Simulation summary

optB88-vdW gives CaLa3Se4 [Cmmm, No. 65] a density of states within about 0.2 eV of the Fermi energy of 0.456 states/eV per atom, a polycrystalline shear modulus in the Voigt-Reuss-Hill approximation of 32.61 GPa, a Young's modulus E in the Hill approximation of 84.03 GPa, a Poisson's ratio (Voigt–Reuss–Hill average) of 0.289, a polycrystalline longitudinal sound velocity of 4.389 km s⁻¹ and a polycrystalline transverse sound velocity of 2.393 km s⁻¹.

WC gives Ga4Ni3Sr2Zn [P-4m2, No. 115] a density of states within about 0.2 eV of the Fermi energy of 0.662 states/eV per atom.

BEEF-vdW predicts that AgCu4Pt2 [R3m, No. 160] has a density of states within about 0.2 eV of the Fermi energy of 0.340 states/eV per atom.

GW (G0W0@PBEsol) gives CsCl-type cobalt monosilicide [Pm-3m, No. 221] ([001] axis strained uniaxially by -0.8%) a density of states within about 0.2 eV of the Fermi energy of 0.845 states/eV per atom and a spin polarization around the Fermi energy of -60.00 %.

rVV10 gives MoS5SeTa2 [Cm, No. 8] (under +1.5% shear between [100] and [010]) a density of states within about 0.2 eV of the Fermi energy of 0.654 states/eV per atom, a total energy per atom referenced to zero strain of 0.882 meV per atom and a shear stress σs of 0.950 GPa.

DFT-r2SCAN predicts that In2Ga2SeTe3 [R3m] has a density of states within about 0.2 eV of the Fermi energy of 0.337 states/eV per atom.

DFT (LDA) predicts that L21 Fe2MnSi has a density of states within about 0.2 eV of the Fermi energy of 1.009 states/eV per atom, an average Fermi velocity of 1.378 10⁵ m/s, a spin polarization around the Fermi energy of 95.51 % and a largest local spin magnetic moment μ_spin of 2.319 μ_B.

DFT-PBEsol gives CoCu2Pd4Pt2 [Imm2, No. 44] a density of states within about 0.2 eV of the Fermi energy of 1.149 states/eV per atom, a spin polarization around the Fermi energy of -49.40 % and a largest local spin magnetic moment μ_spin of 2.015 μ_B.

DFT-PBEsol gives MnNi3Sc2 [Cmmm, No. 65] a density of states within about 0.2 eV of the Fermi energy of 0.706 states/eV per atom, a spin polarization around the Fermi energy of -23.22 % and a largest local spin magnetic moment μ_spin of 3.326 μ_B.

DFT-r2SCAN predicts that Ni3Si4 [C2/m, No. 12] has a density of states within about 0.2 eV of the Fermi energy of 0.314 states/eV per atom.

DFT-r2SCAN predicts that FeNi [R-3m, No. 166] has a density of states within about 0.2 eV of the Fermi energy of 0.849 states/eV per atom, an average Fermi velocity of 3.815 10⁵ m/s, a spin polarization around the Fermi energy of -68.59 % and a largest local spin magnetic moment μ_spin of 2.794 μ_B. As measured, FeNi (alloy, Fm-3m) has an ordered moment of 2.6 μB (for Fe, neutron diffuse scattering).

WC gives TlY3 [Pm-3m, No. 221] a density of states within about 0.2 eV of the Fermi energy of 1.419 states/eV per atom and an average Fermi velocity of 2.422 10⁵ m/s.